Computed values

TaNb2O6 (P42/mnm) / HSE06 / calculated energy gap: 0.43 eV
RbPO3 (Pnma) / HSE06 / calculated energy gap: 6.84 eV
half-Heusler NiScSb (F-43m) / r²SCAN / calculated energy gap: 0.36 eV [experimental value: band gap = 0.38 eV (Arrhenius fit of resistivity)]
Hg2ZnSe3 (Cc) / HSE06 / calculated energy gap: 0.58 eV
Sn3Fe2ZnCu6S12 (I-4) / HSE06 / calculated energy gap: 1.39 eV
rock salt PbSe / QSGW / calculated energy gap: 0.99 eV [experimental value: band gap = 0.27 eV (halite)]
V2Bi24O41 (P222) / HSE06 / calculated energy gap: 2.80 eV
ordered Rb1.5Na0.5RuO4 (P-3m1) / HSE06 / calculated energy gap: 2.58 eV